Computed values

| crystal | space group | case | method | remark | calculated smallest direct gap [eV] | measured |
|---|---|---|---|---|---|---|
| Mg$_{3}$S$_{2}$Se | I-4m2 | - | PBE+D3(BJ) | - | 2.776 | - |
| ordered Sn$_{0.75}$Si$_{0.25}$O$_{2}$ | Immm | under biaxial strain of +1.5% in the (001) plane | PBE | - | 0.474 | - |
| ZrO$_{2}$ (zirconium oxide) | I4$_{1}$/amd | lattice fixed to that of NbO$_{2}$ | r2SCAN | - | 4.168 | unstrained ZrO2 (monoclinic, P21/c): smallest direct gap 5.3 eV (electron energy loss spectroscopy) |
| ordered HgSe$_{0.25}$Te$_{0.75}$ | P-43m | -3.6% axial strain in the [111] direction | PBE0 | doubtful: the step to a band edge, which was taken from another method's bands, may not hold here | 0.859 | - |